Computed values

Cu₂CdHfSe₂Te₂ in Fmm2, +0.5% biaxial strain in the (001) plane | r2SCAN | volume per atom 27 A^3/atom
MgMn₂Zn₄O₇ in R3m | PBEsol (remark: not the ground state) | theoretical VBM–CBM gap 0.0 eV
Ba₂TiPbO₆ in Amm2 | PBEsol | volume per atom 14 A^3/atom
TaGeSi in C2/c | optB88-vdW | DOS within ~0.2 eV of E_F 0.314 states/eV per atom
rhombohedral GeTe, +0.5% biaxial strain in the (0001) plane | PBEsol (remark: doubtful: two programs disagree under PBEsol) | lattice thermal conductivity (κ_xx + κ_yy + κ_zz)/3 at 300 K 4.005 W/m·K | κ_L perpendicular to c at 300 K 4.335 W/m·K | isotopically pure lattice thermal conductivity κ_pure at 300 K, averaged over x, y and z 4.103 W/m·K; vs measured: unstrained GeTe (R3m): thermal conductivity 1.75 W/(m K) (polycrystal, 295 K, less the electrons' part, laser flash), thermal conductivity 7 W/(m K) (300 K)
BaCoNiAs₂ in I-4m2 | SevenNet-0 (machine-learned potential) | volume per atom 20 A^3/atom
RbClF in I4/mmm | PBEsol (remark: doubtful) | m_h* (harmonic average over directions) 3.536 m_e
YScN₂ in Pmmn, +0.75% biaxial strain in the (001) plane | r2SCANh | theoretical VBM–CBM gap 1.0 eV
CsCl-type RuZr | WC | DOS within ~0.2 eV of E_F 0.317 states/eV per atom | mean Fermi velocity ⟨v_F⟩ 6.732 10⁵ m/s
ordered LiAlSe₁.₅Te₀.₅ in C2 | r2SCAN | theoretical lowest direct bandgap 3.141 eV
cubic GaAs | PBEsol | lattice parameter a 5.661 angstrom | calculated density 5.295 g/cm^3 | average nearest-neighbor distance ⟨d_NN⟩ 2.451 angstrom | closest interatomic contact involving gallium 2.451 angstrom; vs measured: a = 5.63 Å (zinc blende), density 5.32 g/cm³ (zincblende, 300 K)
Co3Si in Pm-3m, +0.75% biaxial strain in the (111) plane | LDA (VWN) | DOS within ~0.2 eV of E_F 1.623 states/eV per atom | mean Fermi velocity ⟨v_F⟩ 1.662 10⁵ m/s | spin polarization P close to the Fermi level -36.13 % | highest spin magnetic moment among all atomic sites 0.509 Bohr magnetons
ordered Cd₀.₂₅Hg₀.₇₅Se in I-42m | TASK | theoretical VBM–CBM gap 0.4 eV
ZnGa₂SnN₄ in I-42m | DD-r2SCANH+SOC | theoretical VBM–CBM gap 2.2 eV
Zn₃PI₃ in Pm | TASK | m_h* (harmonic average over directions) 0.481 m_e
Ba₂SrNSb in P4/mmm | LDA | lowest zone-center optical phonon frequency (negative if imaginary) -53.81 1/cm
L12 TiIr₃ in Pm-3m | PBEsol | formation energy -0.7 eV/atom
CuAgIn₄Sn₄ in Amm2 | vdW-DF | DOS within ~0.4 eV of E_F 0.499 states/eV per atom
ordered In₀.₅Al₀.₅P₀.₅As₀.₅ in Pmm2 | PBEsol | lowest zone-center optical phonon frequency (negative if imaginary) 45.52 1/cm
AuSn₂In in P4/mmm | LDA | volume per atom 23 A^3/atom
Mg₃GaC in Pm-3m | HSE06 | K_0 68 GPa
Mo₂GaC in R-3m, on the lattice of Cr2GaC | PET-OMat-S (machine-learned potential) (remark: without LO-TO splitting) | highest phonon wavenumber at q = 0 (without LO–TO splitting) 753 1/cm
Mg₄Al in Immm | r2SCAN | formation energy 0.0 eV/atom
Sc₃Ru₂Ni in Cmmm | r2SCAN+rVV10 | theoretical VBM–CBM gap 0.0 eV
fluorite-type SrCl₂ in Fm-3m, -2.4% uniaxial strain along [110], other dimensions held | evGW0@r2SCAN | theoretical VBM–CBM gap 8.3 eV; vs measured: unstrained SrCl2 (Fm-3m): band gap 7.5 eV
Y2TeH4 in R-3m | LDA (remark: without LO-TO splitting) | highest phonon wavenumber at q = 0 (without LO–TO splitting) 1181 1/cm
YZn3Ni2 in Cmmm | PET-OMat-S (machine-learned potential) | K_0 105 GPa
Al₅N₂P₂Sb in R3m, +2.25% uniaxial strain along [11-20] | HSE06 | DOS within ~0.2 eV of E_F 0.128 states/eV per atom | applied uniaxial stress (σ > 0 for tension) 1.917 GPa
CdPb₂SSe₂ in Cmc2₁ | PBEsol | CBM effective mass 0.23 m_e
ordered Cd₀.₂₅Zn₀.₅Hg₀.₂₅Se₀.₂₅Te₀.₇₅ in Cm, +2% biaxial strain in the (001) plane | Stillinger-Weber (force field) (remark: without LO-TO splitting) | highest phonon wavenumber at q = 0 (without LO–TO splitting) 283 1/cm
Pd₃TeSe in R3 | optB88-vdW | volume per atom 21 A^3/atom
γ′-GaSe in R-3m | HSE06+D3 | lattice parameter a 3.772 angstrom | unit cell dimension c 24.51 angstrom | calculated density 4.906 g/cm^3 | average nearest-neighbor distance ⟨d_NN⟩ 2.452 angstrom; vs measured: GaSe (phase not stated): density 5 g/cm³